Within HSE, substitutional H on the O site in KTlO2 [R-3m] (1 in 26) is found to have a calculated widest DOS gap near the Fermi level EF of 2.209 eV and a calculated E_LUMO − E_HOMO of 0.000 eV.
Substitutional Pb on the Sc site in Lu2ScAlO6 [R3] (1 in 4) was studied in HSE, where its calculated widest DOS gap near the Fermi level EF equals 2.321 eV, its calculated E_LUMO − E_HOMO equals 1.014 eV, its total spin moment per cell equals 1 μ_B and its maximum local spin moment equals 0.199 μ_B.
Substitutional Al on the Se site (site 3 of 4) in 4H-gallium(II) selenide (1 in 24) was studied in DD-r2SCANH (remark: doubtful: the cells may be in different spin or electronic states, so their differences needn't come from the stated change), where its calculated widest DOS gap near the Fermi level EF equals 0.856 eV, its calculated E_LUMO − E_HOMO equals 0.000 eV, its total spin moment per cell equals 0.000 μ_B and its maximum local spin moment equals 0.000 μ_B. Measurements on GaSe (P63mc) find a band gap of 3.5 eV (film, 1 layer, 77 K, scanning tunnelling spectroscopy).
Within HSE, substitutional Br on the Cl site in VH4O2Cl2 [C2/m] (1 in 10) (remark: not the ground state; doubtful: it relaxed to a cell whose proportions differ from the given one's by over 8%) is found to have a calculated widest DOS gap near the Fermi level EF of 3.752 eV, a calculated E_LUMO − E_HOMO of 3.752 eV, a total spin moment per cell of 15 μ_B and a maximum local spin moment of 2.437 μ_B.
A neutral Te antisite on the Se site in Cd6S2Se3Te [P31m] (36-atom cell) was studied in r²SCAN, where its calculated widest DOS gap near the Fermi level EF equals 1.266 eV and its calculated E_LUMO − E_HOMO equals 1.266 eV.
Within HSE, substitutional Mg on the Na site in NaLaOsH6 [F-43m] (1 in 8) is found to have a calculated widest DOS gap near the Fermi level EF of 3.599 eV and a calculated E_LUMO − E_HOMO of 0.000 eV.
Within HSE, Ba5In4S7Te4 [Imm2] is found to have a calculated widest DOS gap near the Fermi level EF of 2.085 eV and a calculated E_LUMO − E_HOMO of 2.085 eV. Experiment gives it a band gap of 2.13 eV (optical absorption edge).
Substitutional P on the Te site (site 1 of 4) in ordered GeS0.25Te0.75 [Cm] (1 in 12) was studied in HSE, where its calculated widest DOS gap near the Fermi level EF equals 0.265 eV and its calculated E_LUMO − E_HOMO equals 0.000 eV.
Within HSE, Al3N2P [Cm] is found to have a calculated widest DOS gap near the Fermi level EF of 0.936 eV and a calculated E_LUMO − E_HOMO of 0.936 eV.
In substituting for Sn in ZrSn2PtS8 [C2/m] (1 in 4) was studied in HSE, where its calculated widest DOS gap near the Fermi level EF equals 1.355 eV and its calculated E_LUMO − E_HOMO equals 0.000 eV.
wurtzite magnesium telluride [P63mc] was studied in PBE0, where its calculated widest DOS gap near the Fermi level EF equals 3.965 eV and its calculated E_LUMO − E_HOMO equals 3.965 eV. Measurements on MgTe (P63mc) find a band gap of 3.49 eV (β, wurtzite, direct).
Within r2SCAN+D3(BJ)-ATM, Ga2Al4As5Sb [R3] is found to have a calculated widest DOS gap near the Fermi level EF of 1.190 eV and a calculated E_LUMO − E_HOMO of 1.190 eV.
Substitutional S on the Br site in RbAgH2Br4 [I222] (1 in 16) was studied in GGA-PBEsol, where its calculated widest DOS gap near the Fermi level EF equals 2.378 eV and its calculated E_LUMO − E_HOMO equals 0.189 eV.
ordered LiIn0.5Al0.5Se2 [I-42m] was studied in GGA-PBEsol, where its calculated widest DOS gap near the Fermi level EF equals 1.526 eV and its calculated E_LUMO − E_HOMO equals 1.526 eV.
Within r2SCAN0, substitutional Pt on the Ge site in alpha-quartz germanium oxide [P3121] (1 in 9) is found to have a calculated widest DOS gap near the Fermi level EF of 3.263 eV, a calculated E_LUMO − E_HOMO of 3.263 eV, a total spin moment per cell of 2 μ_B and a maximum local spin moment of 0.838 μ_B. Experimentally, undoped GeO2 (hexagonal, quartz type, P3121) has a band gap of 6.6 eV.
Within HSEsol, a neutral Cs monovacancy (7-fold site) in Cs2Se2O5 [P1] (27-atom cell) is found to have a calculated widest DOS gap near the Fermi level EF of 4.268 eV, a calculated E_LUMO − E_HOMO of 0.155 eV, a total spin moment per cell of 1 μ_B and a maximum local spin moment of 0.200 μ_B.
Within HSE, a two-dimensional structure of nickel diselenide is found to have a calculated widest DOS gap near the Fermi level EF of 0.545 eV and a calculated E_LUMO − E_HOMO of 0.545 eV.
Within optB88-vdW, substitutional Cs on the Rb site in Rb2PdH4 [I4/mmm] (1 in 8) is found to have a calculated widest DOS gap near the Fermi level EF of 2.637 eV and a calculated E_LUMO − E_HOMO of 2.637 eV.
Ti substituting for Sr in Sr2SnO4 [Cmce] (1 in 8) was studied in AM05, where its calculated widest DOS gap near the Fermi level EF equals 1.933 eV and its calculated E_LUMO − E_HOMO equals 1.933 eV. Experimentally, undoped Sr2SnO4 (Cmce) has an optical gap of 4.6 eV (roughly, at an unstated temperature, by optical absorption).
A neutral As antisite on the Te site (6-fold site) in a sheet of arsenic(III) telluride (35-atom cell) was studied in HSE, where its calculated widest DOS gap near the Fermi level EF equals 0.992 eV and its calculated E_LUMO − E_HOMO equals 0.000 eV.
Within PBEsol0, YLF (lithium yttrium fluoride) is found to have a calculated widest DOS gap near the Fermi level EF of 10.91 eV and a calculated E_LUMO − E_HOMO of 10.91 eV. As measured, LiYF4 (I41/a) has a band gap of 10.0 eV (scheelite).
Within DD-r2SCANH, Fe substituting for Ga (site 3 of 8) in Ga8As7Sb [Pm] (1 in 16) (remark: doubtful) is found to have a calculated widest DOS gap near the Fermi level EF of 0.363 eV and a calculated E_LUMO − E_HOMO of 0.000 eV.
W substituting for Ga in zinc-blende GaAs [F-43m] (1 in 16) was studied in WC (remark: doubtful), where its calculated widest DOS gap near the Fermi level EF equals 0.445 eV. Experimentally, undoped GaAs (F-43m) has a band gap of 1.4 eV (300 K).
Substitutional Pb on the Sn site in Ag2MnSnS4 [I-4] (1 in 4) was studied in evGW@r2SCAN, where its calculated widest DOS gap near the Fermi level EF equals 0.847 eV and its calculated E_LUMO − E_HOMO equals 0.847 eV. Measurements on undoped Ag2MnSnS4 (monoclinic) find a band gap of 2.0 eV.
Ta substituting for W (site 2 of 2) in W2Mo2SSe7 [P3m1] (1 in 6) was studied in GFN1-xTB (tight binding) (remark: doubtful: it relaxed to a cell whose proportions differ from the given one's by over 8%), where its calculated widest DOS gap near the Fermi level EF equals 0.528 eV and its calculated E_LUMO − E_HOMO equals 0.000 eV.
Within TPSS, Ga3AlSiO8 [Cm] is found to have a calculated widest DOS gap near the Fermi level EF of 3.249 eV and a calculated E_LUMO − E_HOMO of 3.249 eV.
Within r2SCAN+rVV10, Ni3ZnO7 [R-3] is found to have a calculated widest DOS gap near the Fermi level EF of 1.230 eV and a calculated E_LUMO − E_HOMO of 1.230 eV.
Within PBEsol+D3(BJ), a neutral F interstitial in ordered CsMg0.5Cd0.5P [P-4m2] (24-atom cell) is found to have a calculated widest DOS gap near the Fermi level EF of 1.105 eV and a calculated E_LUMO − E_HOMO of 0.000 eV.
A neutral Cs vacancy in CsLiMgS2 [C2/m] (30-atom cell) was studied in DFT-LDA (remark: doubtful: the moment doesn't fit the electron count, so bands are partly filled on this k-mesh), where its calculated widest DOS gap near the Fermi level EF equals 3.053 eV and its calculated E_LUMO − E_HOMO equals 0.000 eV.
A neutral O monovacancy (site 3 of 4) in ordered Mg2Sn0.5Si0.5O4 [P3m1] (42-atom cell) was studied in AM05, where its calculated widest DOS gap near the Fermi level EF equals 1.982 eV and its calculated E_LUMO − E_HOMO equals 1.982 eV.
A neutral Bi antisite on the Sc site in ScBiO3 [R-3] (30-atom cell) was studied in LAK, where its calculated widest DOS gap near the Fermi level EF equals 3.108 eV and its calculated E_LUMO − E_HOMO equals 3.108 eV.
Within HSE, CsCuC2 [P42/mmc] is found to have a calculated widest DOS gap near the Fermi level EF of 2.819 eV and a calculated E_LUMO − E_HOMO of 2.819 eV.